DFT results

When NiCO3 in P6322 is calculated with DFT-HSE06, the computed minimum direct band gap is 5.03 eV, the calculated density is 4.25 g/cm3 and the signed distance to the hull of all other phases (positive above) is 83 meV/atom. Measurements on NiCO3 (calcite type, R-3c) find a density of 4.39 g/cm³. We ran DFT-HSE06 on tetragonal Cu1 Ga2 N4 P1 in I-42m and found that its computed minimum direct band gap is 3.17 eV and its computed SOC-corrected band gap is 2.43 eV. We ran DFT-HSE06 on chalcopyrite CuFeS$_{2}$ and found that its computed minimum direct band gap is 1.71 eV. When CuFeS2 (I-42d) is measured, the smallest direct gap is 0.76 eV (film, spectroscopic ellipsometry). We ran r2SCAN+U on hexagonal Cu3 La4 O12 W1 in P6$_{3}$/mmc and found that its computed minimum direct band gap is 1.55 eV.